trigonal lithium manganese oxide (Li14Mn2O9) in P-3, (0001) biaxial strain, ε_∥ = +3%, ε_⊥ = 0
functional: HSE06
magnetic moment per atom: 0.40 μB per atom

TaCo2Al in Fm-3m
functional: HSE06
magnetic moment per atom: 0.50 μB per atom
expt.: saturation moment per atom = 0.375 μB (L2_1)

orthorhombic intermetallic VAu2 in Cmcm, (001) biaxial strain, ε_∥ = -1.5%, ε_⊥ = 0
functional: r2SCAN
magnetic moment per atom: 0.00 μB per atom

tetragonal intermetallic FeIr4In3 in P4/mmm, (001) biaxial strain, ε_∥ = +2.4%, ε_⊥ = 0
functional: HSE06
magnetic moment per atom: 0.58 μB per atom

hexagonal titanium platinum cobalt germanide (TiPt2CoGe2) in P-6m2, under an applied pressure of 3 GPa
functional: HSE06
magnetic moment per atom: 0.35 μB per atom

tetragonal intermetallic Fe3Ni2 in I4/mmm
functional: WC
magnetic moment per atom: 1.75 μB per atom
expt.: Fe0.6Ni0.4 (alloy, Fm-3m): saturation moment per atom = 1.8 μB (experimental value quoted from Swartzendruber et al.)

TaMnPd6 in P4/mmm
functional: r2SCAN
magnetic moment per atom: 0.58 μB per atom

orthorhombic intermetallic TaRuCoCu in Pmmm
functional: HISS
magnetic moment per atom: 0.37 μB per atom

MgVO3 in Cmcm, -3% biaxial strain in the (010) plane
functional: rSCAN
magnetic moment per atom: 0.20 μB per atom

tetragonal uranium cobalt silicide (UCo5Si3) in P4/mmm
functional: r2SCAN
magnetic moment per atom: 0.82 μB per atom

CrRhAs in P-62m, spins up-up-down
functional: SOGGA11
magnetic moment per atom: 0.39 μB per atom

Mn13Co2 in C2/m
functional: r2SCAN
remark: doubtful
magnetic moment per atom: 1.27 μB per atom

hexagonal intermetallic GdPdSn in P-62m
functional: LDA+U
magnetic moment per atom: 2.38 μB per atom

Pd6NiBi in P4/mmm, +2% uniaxial strain along [001], other dimensions held
functional: PBEsol
magnetic moment per atom: 0.17 μB per atom

monoclinic molybdenum niobium telluride (Mo2NbTe6) in C2/m, in the Mo2VTe6 lattice
functional: TM
magnetic moment per atom: 0.03 μB per atom

FeMnAl2 in P4/mmm
functional: LDA
magnetic moment per atom: 0.59 μB per atom
expt.: FeMnAl2 (alloy, Pm-3m): saturation moment per atom = 0.4725 μB (5 K, vibrating sample magnetometry)